Computed values

Ni3Ru overlayer on the Ni(111) substrate at 0 °C by our DFT code (PBE) → d-band center εd -1.60 eV, lowest exchange energy Eex with the second layer 0.03 eV, adsorption energy per adsorbed CO -2.01 eV, C–O stretch frequency of on-top CO 2013 cm⁻¹
ScNbSb (scandium niobium antimonide) (#63) by r2SCAN+rVV10 → volume per atom 21.8 Å3/atom
Cu2SnO3 (copper tin oxide) (#12) by r2SCAN → G 22 GPa, modulus of elasticity 62 GPa
EuMg2Sb2 (P-3m1) by r2SCAN+rVV10 (remark: the magnetic order is undecided) → site magnetic moment (max.) 6.92 μB, volume magnetization μ0M 0.00 T, energy gain of the FM state over the most stable alternative spin configuration 0.0 meV per magnetic atom; vs measured: saturation moment per atom = 1.4 μB (trigonal CaAl2Si2-type, single crystal, in a saturating field, 1.8 K, isothermal magnetization up to 5.5 T)
Cu5Ga3S7 (P1), element: Cu, temperature: 600, vacancies: 0 by PET-MAD, by classical dynamics → log₁₀ of the copper tracer diffusion coefficient D* (or its upper limit) in the pristine crystal at 600 K, from MD with a universal interatomic potential -5.69 cm²/s, log10 of the Cu-ion conductivity (or its upper bound) at 600 K in the defect-free crystal from MD with a universal machine-learning potential -0.68 S/cm, universal-potential MD activation energy Q for copper diffusion in the ideal crystal 0.22 eV
MoB2P4 (#186) by HSE06 with spin-orbit coupling → difference between the direct and fundamental band gaps (HSE06+SOC) 0.23 eV, HSE06 band gap reduction due to spin-orbit coupling 0.10 eV
rubidium zinc fluoride (#194) by r2SCAN → volume per atom 16.1 Å3/atom
cubic aluminum antimonide by r2SCAN+D4 → heat of formation -0.24 eV per atom; vs measured: formation enthalpy = -12.034 kcal/mol (298 K)
Na2Lu8Au9 intermetallic (#139) by r2SCAN+rVV10 → volume per atom 21.9 Å3/atom
Y2ZrSe5 (yttrium zirconium selenide) (#62) by HSE06 → calculated smallest direct band-gap energy Eg,dir 1.62 eV
cation-first junction between GaInAs2 and underlying GaAs held at +0% strain by our DFT code (PBE) (remark: positive if it keeps its carrier in the second material) → valence-band lineup -0.207 eV, conduction band edge discontinuity at the interface -0.296 eV
MgIrGa intermetallic (#62), (100) surface by RPBE → adsorption energy of intact CO (RPBE) -1.37 eV
Ca2PtAu (Fm-3m) by r2SCAN → density 8.86 g cm⁻³, ΔE vs. competing phases 23 meV/atom, E_coh per atom 4.21 eV per atom, density of states at the Fermi energy 0.51 per eV per atom
PbCdCl6 (lead cadmium chloride) (#149), (0001) surface by band alignment in G0W0 (on r2SCAN's bands) → E_vac − E_VBM at the G0W0 level 9.67 eV, G0W0 electron affinity of the most stable surface 6.11 eV
CsNi2Se2 (cesium nickel selenide) (#139), (001) surface by PBE → specific surface energy 0.22 J m-2
Ca2Pd3Ga (R-3m) by r2SCAN → density 6.93 g cm⁻³, ΔE vs. competing phases -49 meV/atom, E_coh per atom 4.03 eV per atom, density of states at the Fermi energy 0.41 per eV per atom
DyCoGe3 (dysprosium cobalt germanide) (#107), H interstitial by r2SCAN (remark: 4f moments left out) → binding energy for single-H insertion -0.61 eV, ΔV on adding one H atom 3.6 Å3, M_tot(host cell + one H atom) − M_tot(host cell) 0.00 μB
ZnAl8As9 (Imm2), (101) surface by r2SCAN → specific surface energy 0.90 J m-2
threefold F beside Sc in HfO2 at Δμ(O) = −2.8 eV by our DFT code (r2SCAN, Freysoldt) (remark: Fermi level 2 eV below the conduction edge) → formation energy -0.829 eV
Rh3Te8 (rhodium telluride) (#148) by r2SCAN+rVV10 → net spin moment 0.00 μ_B/atom
GaSe co-doped with 10^16.6 cm⁻³ Cd and 10^16 cm⁻³ O and grown at 750 °C with an anion share of 1 by our DFT code (r2SCAN) → log10 of the p-type carrier density in 1/cm³ 16.44, log10 of the number of compensating elementary charges per cm³ 12.68, common logarithm of the solubility per cubic centimeter 17.48, supersaturation (μ − μ_sat) -0.255 eV
L12 LaPd3 (Pm-3m), (110) surface by PBE → work function 3.68 eV
Sn center in Al38Ga6In4N48 at −1% lattice strain by HSE (32% exact exchange) → energy relative to the unstrained binaries 66 meV per cation
TiSnO3 (I4/m) by r2SCAN → calculated energy gap 1.57 eV; vs measured: TiSnO3 (R-3): band gap = 1.82 eV (powder, diffuse reflectance)
corundum-type gallia by r2SCAN+rVV10, averaged at 300 K → avg. mh* 1.94 m₀
zinc metasilicate ilmenite by r2SCAN → net spin moment 0.00 μ_B/atom
IrCu6Ga intermetallic (#225) by r2SCAN → net spin moment 0.00 μ_B/atom
SrPd6Sn intermetallic (#123) by r2SCAN → net spin moment 0.00 μ_B/atom
K2Pt(NO2)3Cl3 (#11) by r2SCAN+rVV10 → density 3.34 g cm⁻³, ΔE vs. competing phases 10 meV/atom, E_coh per atom 3.83 eV per atom
Cs2Zn3S4 (Ibam), P on S's site by the study of a defect (r2SCAN, against HSE06's band edges) → defect formation energy E_f (EF at midgap, most favorable chemical potentials) 0.73 eV
RhIr6Al intermetallic (#225) by r2SCAN → heat of formation -0.24 eV per atom
NV⁻ center in diamond with Ge at the cap site and 0.57% ¹³C under (+2, −2, −2)% strain by VASP (PBE) and PyCCE → isotropic hyperfine coupling of ¹³C at C1 92.9 MHz, average number of nuclear-spin memories per center 0.175, T2* 3.97 µs, spin-echo coherence time 1.66 ms